Calculated properties

Formula & Space group & System & Method & Remark & Result & experiment \\
\hline
Mg$_2$GaAl$_3$O$_8$ & Cm & neutral O-site vacancy ($\mathrm{V_{O}}$) (site 1 of 8), 28-atom supercell, referenced to the pure elements & PBEsol & - & defect formation enthalpy ΔH$_f$ 6.3 eV & - \\
GaP & - & (1 1 0) surface, film thickness 9.6 Å & revPBE & - & calculated band-gap energy 1.0 eV & bulk GaP (zinc-blende, F-43m): band gap 2.3 eV (indirect) \\
InTaO$_4$ & Cmcm & - & PBEsol & - & mean atomic volume 15 Å3/atom & InTaO4 (P2/c): volume 11.98 Å³/atom (diffraction) \\
Ge2Bi2Te5 & Cm & - & LDA & - & E$_f$ -0.1 eV per atom & Ge2Bi2Te5 (P-3m1): formation enthalpy -210 kJ/mol, or -0.2418 eV/atom (powder, 298 K, EMF of concentration cells) \\
Ti$_2$CoCuSb$_2$ & R3m & (11$\bar{2}$0) surface, film thickness 6.3 Å & revPBE & - & near-Fermi-level density of states (DOS, window half-width ≈ 0.2 eV) 0.781 states/eV per atom & - \\
WMoO6 & Amm2 & sheet, 2 layers & rev-vdW-DF2 & - & cleavage energy 0.3 J m-2 & - \\
SrNi$_2$Ge$_2$ & I4/mmm & - & PBE & - & near-Fermi-level density of states (DOS, window half-width ≈ 0.2 eV) 0.638 states/eV per atom & - \\
Cd$_2$AsCl & P3m1 & - & PBEsol & - & K$_0$ 32 GPa & - \\
HfP & Fm$\bar{3}$m & - & PBE & - & lattice parameter a 5.238 Å; mass density 9.678 g cm⁻³; mean nearest-neighbour distance 2.619 Å; shortest nearest-neighbor distance 2.619 Å & HfP (hexagonal, P63/mmc): density 9.78 g/cm³ (theoretical density) \\
zinc-blende GaSb & F-43m & - & MACE-MPA-0 (machine-learned potential) & - & isotropic shear modulus μ (Hill approximation) 25.32 GPa; Hill-averaged Young's modulus 64.81 GPa; C$_{11}$ 69.12 GPa; C$_{12}$ 39.08 GPa; C$_{44}$ 35.92 GPa; Poisson's ratio ν$_H$ in the Hill approximation 0.280 & shear modulus 34.2 GPa (isotropic average of measured elastic constants), Young's modulus 76 GPa (sphalerite), C11 88.4 GPa (cubic, single crystal), C12 40.33 GPa (single crystal, 293 K, ultrasonic), C44 43.2 GPa (cubic), Poisson's ratio 0.248 (isotropic average of measured elastic constants) \\
BiSbTe3 & - & neutral Sb-on-Te antisite (next to 4 Bi and 2 Sb) in a sheet, 20-atom cell, from the pure elements & PBEsol & - & defect formation enthalpy ΔH$_f$ 1.2 eV & - \\
CsCl-type LiHg & Pm$\bar{3}$m & - & PBEsol & - & near-Fermi-level density of states (DOS, window half-width ≈ 0.4 eV) 0.313 states/eV per atom & - \\
PbTi$_3$O$_8$ & Cmmm & neutral Ti-site vacancy ($\mathrm{V_{Ti}}$) (site 1 of 2), 24-atom supercell, referenced to the pure elements & WC & - & defect formation enthalpy ΔH$_f$ 15.0 eV & - \\
YAgO$_2$ & P6$_3$/mmc & substitutional Hg impurity at the Ag site ($\mathrm{Hg_{Ag}}$), ε$_{biaxial}$ = +1.2%, strain plane (0001) in the ordered-cell basis, doping level 1/8 & PBE & - & lattice parameter a 3.574 Å; lattice parameter c 12.51 Å; average nearest-neighbor distance at the 2-coordinate dopant site 2.274 Å; lattice volume change on a per-atom basis 1.178 % & - \\
PtSeTe & Cm & substitutional Br impurity at the Se site ($\mathrm{Br_{Se}}$) (site 2 of 3), 1 out of 9 & LDA & - & near-Fermi-level density of states (DOS, window half-width ≈ 0.4 eV) 0.392 states/eV per atom & - \\
LaCuOS & P4/nmm & - & r2SCAN & - & calculated band-gap energy 2.0 eV & band gap 3.14 eV (tetragonal layered LaCuOS-type, powder, optical absorption edge) \\
Ba$_2$ZrTiO$_6$ & Fm$\bar{3}$m & neutral Ti-site vacancy ($\mathrm{V_{Ti}}$), periodic cell with 40 atoms & mBJ & doubtful: the moment doesn't fit the electron count, so bands are partly filled on this k-mesh & total spin moment m$_s$ of the cell 3.354 μB; max. atomic spin moment m$_s$ 0.505 μB & - \\
Gd2O3 & Ia-3 & Cl substituting for O, 1 in 24 & PBEsol & - & calculated widest band gap in the vicinity of the Fermi level 2.615 eV; calculated gap between the highest occupied and lowest unoccupied levels 0.131 eV & undoped Gd2O3 (cubic, Ia-3): band gap 5.4 eV \\
Sc$_2$InN$_3$ & - & (001) thin film, around 10 Å thick, {110} surface in the parent cubic setting & PBEsol & - & lattice parameter a 3.220 Å; b-axis lattice constant 4.539 Å; mean nearest-neighbour distance 2.136 Å; geometric thickness (center to center of the outermost atoms) 8.040 Å & - \\
Ga4TeSe2S & P2/m & sheet, 1 layer & PBE+D3(BJ) & - & cleavage energy 0.3 J m-2 & - \\
Pd$_2$Ni$_5$ & C2/m & (1 0 0) surface, film thickness 12.5 Å & revPBE & - & work function Φ 4.5 eV & - \\
NiCo$_2$Si$_6$ & Immm & (1 0 0) surface, film thickness 5.7 Å & PET-MAD-S 1.6 (machine-learned potential) & - & surface formation energy 1.8 J m-2 & - \\
NbWAl6 & P4/mmm & - & PBEsol & doubtful & near-Fermi-level density of states (DOS, window half-width ≈ 0.4 eV) 0.369 states/eV per atom & - \\
ZnBi & Pbca & (0 0 1) surface, film thickness 8.2 Å & LDA & - & CBM depth below vacuum 4.2 eV & - \\
TiNbSi$_4$ & F222 & substitutional Zr impurity at the Ti site ($\mathrm{Zr_{Ti}}$), 25% Zr substitution & PBEsol & - & near-Fermi-level density of states (DOS, window half-width ≈ 0.4 eV) 0.286 states/eV per atom & - \\
Cs$_2$RbSn$_3$I$_9$ & P$\bar{3}$m1 & - & r2SCAN & - & E$_f$ -1.2 eV per atom & - \\
YAgMg & P$\bar{6}$2m & - & PBEsol & - & mean atomic volume 23 Å3/atom & volume 23.37 Å³/atom (diffraction) \\
MoPt$_2$Si$_3$ & Pmc2$_1$ & neutral Pt-site vacancy ($\mathrm{V_{Pt}}$) (5-fold site), periodic cell with 24 atoms & r2SCAN & - & near-Fermi-level density of states (DOS, window half-width ≈ 0.4 eV) 0.195 states/eV per atom & - \\
WMoGe$_2$Si$_2$ & P4mm & substitutional vanadium impurity at the W site, 1 out of 4 & AM05 & doubtful: it includes the strain energy of another functional's geometry & ΔE$_{sub}$ -0.6 eV & - \\
Ni$_2$Cu$_3$ & C2/m & (1 0 0) surface, film thickness 3.6 Å & PBEsol & - & work function Φ 4.8 eV & - \\
WCrAl$_{10}$ & P312 & substitutional Ga impurity at the Al site ($\mathrm{Ga_{Al}}$) (site 2 of 5), 1 out of 30 & PET-OMAD-S (machine-learned potential) & - & ΔE$_{sub}$ 0.4 eV & - \\
Li$_2$ClBr & P4/mmm & (1 1 0) surface, film thickness 16.0 Å & PBEsol & - & VBM depth below vacuum 6.7 eV & - \\